{"compound": "AlNbZn2", "space_group": "P4/mmm", "method": "HSE06", "volume per atom [A^3/atom]": 15}
{"compound": "Br4CsMgRb", "space_group": "I4mm", "method": "PET-OMat-S (machine-learned potential)", "volume per atom [A^3/atom]": 37}
{"compound": "Se4Sr", "space_group": "Cmmm", "method": "LDA", "volume per atom [A^3/atom]": 26}
{"compound": "SiS2", "space_group": "P21/c", "method": "SCAN+rVV10", "volume per atom [A^3/atom]": 23, "experiment": "SiS2 (I-42d): volume 21.34 Å³/atom (diffraction)"}
{"compound": "AuPt", "space_group": "P4/mmm", "system": "1 + 1 superlattice", "method": "vdW-DF2", "volume per atom [A^3/atom]": 19}
{"compound": "antiperovskite OSnSr3", "system": "+2.4% biaxial strain in the (001) plane", "method": "r²SCAN", "volume per atom [A^3/atom]": 28}
{"compound": "BeSe4TeZn4", "space_group": "Cm", "method": "PBEsol", "volume per atom [A^3/atom]": 22}
{"compound": "Mg2NiO3", "space_group": "Immm", "method": "HSE06", "volume per atom [A^3/atom]": 9}
{"compound": "Ag3NbSeTe3", "space_group": "R3m", "method": "AM05", "volume per atom [A^3/atom]": 26}
{"compound": "GaTa", "space_group": "Cmcm", "method": "PBEsol", "volume per atom [A^3/atom]": 16}
{"compound": "MoNbP3V", "space_group": "R3", "system": "+0.8% biaxial strain in the (0001) plane", "method": "SevenNet-0 (machine-learned potential)", "volume per atom [A^3/atom]": 15}
{"compound": "AuBSe2", "space_group": "I-42d", "method": "r²SCAN", "volume per atom [A^3/atom]": 19}
{"compound": "scheelite lutetium orthovanadate", "system": "at 5 GPa", "method": "SevenNet-l3i5 (machine-learned potential)", "volume per atom [A^3/atom]": 11, "experiment": "LuVO4 (I41/amd) at ambient pressure: volume 12.80 Å³/atom (298 K, diffraction)"}
{"compound": "ordered Sc2P0.5As0.5Bi", "space_group": "P2/m", "system": "at 1 GPa", "method": "LDA", "volume per atom [A^3/atom]": 21}
{"compound": "MgZn2P2", "space_group": "P-3m1", "method": "PBEsol", "volume per atom [A^3/atom]": 17}
{"compound": "In2LaN5Sc2", "space_group": "Imm2", "method": "PET-OMat-S (machine-learned potential)", "volume per atom [A^3/atom]": 14}
{"compound": "HfAuZn2", "space_group": "Immm", "method": "PET-OMat-S (machine-learned potential)", "volume per atom [A^3/atom]": 17}
{"compound": "Al2CuNiPt2Ti2", "space_group": "P-4m2", "method": "SevenNet-l3i5 (machine-learned potential)", "remark": "doubtful: it relaxed to a cell whose proportions differ from the given one's by over 8%", "volume per atom [A^3/atom]": 14}
{"compound": "cesium hexafluoroaurate", "space_group": "R-3m", "method": "PBEsol", "volume per atom [A^3/atom]": 19}
{"compound": "Cu2HgS4Sn", "space_group": "I-42m", "method": "rVV10", "volume per atom [A^3/atom]": 22}
{"compound": "ordered Mg0.5Zn0.5O", "space_group": "Pmmn", "system": "+1.5% biaxial strain in the (100) plane", "method": "rigid-ion Morse (force field)", "volume per atom [A^3/atom]": 9}
{"compound": "CsO3RbSn2", "space_group": "R-3m", "system": "-1.6% biaxial strain in the (10-10) plane", "method": "PBEsol", "volume per atom [A^3/atom]": 24}
{"compound": "Y2CuZn", "space_group": "P4/mmm", "method": "optB86b-vdW", "volume per atom [A^3/atom]": 21}
{"compound": "LaYGa2", "space_group": "P4/mmm", "method": "PET-OMat-S (machine-learned potential)", "volume per atom [A^3/atom]": 25}